DFT (PBEsol) gives ordered In0.75Al0.25P [R3m] (biaxially strained by +2% in the (0001) plane) (remark: without LO-TO splitting) a top optical phonon of 424 cm-1.
DFT (PBEsol) predicts that Ba2YNbO6 [Fm-3m] (-0.75% biaxial strain in the (110) plane) has a volume of 14.8 Å³/atom. When unstrained Ba2YNbO6 (Fm-3m) is measured, the volume is 14.99 Å³/atom (diffraction).
DFT-LDA predicts that 2H-SnS2 has a volume of 21.4 Å³/atom.
DFT-LDA gives AgInAsCl [P3m1] (biaxially strained by -1% in the (0001) plane) an energy relative to the unstrained cell of 1.491 meV/atom and a mean in-plane stress, positive in tension of -0.904 GPa.
DFT (PBEsol) predicts that Na4MnN2S [P4/mmm] (pressurized to 1.5 GPa) has a calculated band gap of 0.00 eV.
DFT-LDA predicts that Pt3AlPb2I2 [Imm2] has an energy of formation of -0.25 eV/atom.
DFT (PBEsol) predicts that Fe3Co2Pd [P4/mmm] (using the Fe3Co2Ni cell parameters) has a net moment of 1.99 μB/atom.
rigid-ion Morse (force field) predicts that GeSiO4 [Cmmm] (+1.6% biaxial strain in the (001) plane, other dimensions held) has a lowest optical phonon at the zone centre (negative if imaginary) of 177.2 cm⁻¹.
DFT (PBE) gives a sheet of HfTiSiGeTe8 (remark: doubtful) an electron affinity of 4.10 eV.
DFT (PBEsol) gives ordered Ge0.75Si0.25 [C2/m] (biaxially strained by +0.8% in the (100) plane) a lattice constant a of 7.949 Å, a lattice constant b of 8.013 Å, a lattice constant c of 6.933 Å, a density of 4.546 g/cm³, a mean distance to the nearest neighbour of 2.409 Å and a shortest distance from Ge to its first shell of neighbours of 2.417 Å.
r2SCAN meta-GGA predicts that Ti6TaVC4 [Cm] (pressurized to 6 GPa) has a calculated band gap of 0.00 eV.
DFT (PBEsol) predicts that Cr [Im-3m] has a bulk modulus of 285 GPa. Experiment gives it a bulk modulus of 160.2 GPa.
DFT-LDA predicts that Mn2Al2PbSi [P4mm] (FM) has an energy of formation of 0.02 eV/atom.
vdW-DF2 gives CuAu-ordered CuInSe2 (pressurized to 1.5 GPa) a lowest optical phonon at the zone centre (negative if imaginary) of 45.53 cm⁻¹.
DFT (PBE) gives PbSrGe2O6 [P4/mmm] a shear modulus (Hill average) of 108.5 GPa, a Young's modulus (Hill average) of 264.6 GPa, an elastic constant C11 of 261.6 GPa, an elastic constant C12 of 104.3 GPa, an elastic constant C13 of 105.2 GPa and an elastic constant C33 of 262.8 GPa.
PBE+D3(BJ) predicts that TiMoSe3Te [P3m1] (using the WMoSe3Te cell parameters) has a density of states within about 0.2 eV of the Fermi level of 0.359 states/eV per atom.